compound, space group, case, measured, method, cell volume per atom [Å3/atom]
ordered In₀.₅Ga₀.₅Te, P6₃mc, -, -, PBE+D3(BJ), 32
MoNbN₂, P-6, -, -, DFT-PBEsol, 11
Sn₂Pb₃S₂Se₃, R-3m, +2% biaxial strain in the (10-10) plane, -, PET-MAD-S 1.6 (machine-learned potential), 28
ordered Sn₂.₅Ge₀.₅C₂, R3m, at 15 GPa, -, MACE-MPA-0 (machine-learned potential), 17
CdMnAsCl, P-6m2, -, -, PBE+D3(BJ), 25
InAg₂N₂I, I-4m2, +1.5% biaxial strain in the (001) plane, -, SevenNet-0 (machine-learned potential), 18
ordered FeS₀.₂₅Te₀.₇₅, Pmm2, -, -, DFT-PBEsol, 20
Cr₂WTaP₄, Amm2, -, -, DFT-r2SCAN, 14
Fe₂PCl, P4mm, -, -, rev-vdW-DF2, 17
MgCdZnTe3, P3m1, -, -, DFT-r2SCAN, 32
RuAl2, I4/mmm, at 5 GPa, -, DFT (LDA), 13
CaBa₂TeO₆, I4/m, -, -, PW91, 15
MgGeO₃ ilmenite, -, +0.75% uniaxial strain along [11-20], unstrained MgGeO3 (R-3): volume = 9.67 Å³/atom (diffraction), rigid-ion Morse (force field), 10
Sn₂TiHfO₈, P3m1, -, -, DFT-PBE, 29
Sn₂PbBaO₆, I4mm, -, -, DFT-PBEsol, 14
Ba2CaOsO6, Fm-3m, +1.5% biaxial strain in the (111) plane, unstrained Ba2CaOsO6 (Fm-3m): volume = 14.60 Å³/atom (diffraction), PET-OMat-S (machine-learned potential), 15
AlScY₆N₈, P2/m, +1% uniaxial strain along [100], -, DFT-PBEsol, 13
Nb₂SnNiO₈, C2/m, -1% biaxial strain in the (001) plane, -, PET-OMat-S (machine-learned potential), 14
AuTe₂I, Pmma, -1.2% biaxial strain in the (001) plane, unstrained AuTe2I (Pmma): volume = 30.24 Å³/atom (diffraction), DFT-r2SCAN, 32
In4As3P, P-43m, +2.25% uniaxial strain along [001], -, DFT-PBEsol, 28
HfNb5N6, C2/m, -3.6% uniaxial strain along [100], -, MACE-MPA-0 (machine-learned potential), 11
FeBi₂ScO₆, R3, -, -, PET-OMat-S (machine-learned potential), 13
SnRh, P6₃/mmc, -, SnRh (P213): volume = 16.92 Å³/atom (diffraction), DFT-PBEsol, 20
TaSnS8, P422, -, -, PET-OMat-S (machine-learned potential), 22
Cu₂Mn₃TeO₈, R-3m, -, -, PBE+U, 12
Sn₂Ni₃Pt₃, P-4m2, -2.4% uniaxial strain along [110], -, DFT-PBEsol, 14
B20 NiSi, P2₁3, -1% uniaxial strain along [001], unstrained NiSi (Pnma): volume = 12.15 Å³/atom (diffraction), DFT-PBEsol, 11
Cu₃Ni, Cmmm, -1.2% biaxial strain in the (100) plane, -, EAM (force field), 12
ordered In₀.₅Al₀.₅N, P-4m2, -, -, PBE+D3(BJ), 13
ZrHfPb₂O₆, Fm-3m, -, -, DFT-r2SCAN, 14
Al₂YSi₂, P-3m1, at 6 GPa, Al2YSi2 (P-3m1) at ambient pressure: volume = 20.06 Å³/atom (diffraction), DFT-PBE, 19
ScYN₂, P4/mmm, +0.8% uniaxial strain along [110], -, DFT-PBE, 13